DFT results

## Ta2HfAsP2 in Amm2, orthorhombic, keeping the Ta2NbAsP2 lattice
r²SCAN results
electron-phonon coupling constant λ: 0.433
electrons' mean free path at 300 K: 3.850 nm

## Hf2MoSi6 in C222, orthorhombic
r²SCAN results
electron-phonon coupling constant λ: 0.269
electrons' mean free path at 300 K: 13.56 nm

## MnP-type tungsten phosphide in Pnma, orthorhombic, uniaxial strain ε = -1% along [100]
r²SCAN results
electron-phonon coupling constant λ: 0.483
electrons' mean free path at 300 K: 4.606 nm
expt.: unstrained WP (Pnma): electron–phonon coupling constant = 0.453 (single crystal, by McMillan's formula, McMillan formula)

## BaPd3Au2 in P6/mmm, hexagonal
r²SCAN results
remark: doubtful
electron-phonon coupling constant λ: 0.217

## TiVC in Cm, monoclinic
r²SCAN results
remark: doubtful
electron-phonon coupling constant λ: 0.788
electrons' mean free path at 300 K: 1.394 nm

## SrYIr4 in F-43m, cubic
r²SCAN results
remark: doubtful
electron-phonon coupling constant λ: 2.580
electrons' mean free path at 300 K: 1.209 nm

## Ca3InO in Pm-3m, cubic
GGA-PBEsol results
remark: doubtful: two programs disagree under PBEsol
electron-phonon coupling constant λ: 0.674

## white tin (tin), uniaxial strain ε = +1.5% along [110]
GGA-PBEsol results
electron-phonon coupling constant λ: 0.781
electrons' mean free path at 300 K: 8.905 nm
expt.: unstrained Sn (I41/amd): electron–phonon coupling constant = 0.72 (inversion of superconducting tunnelling spectra)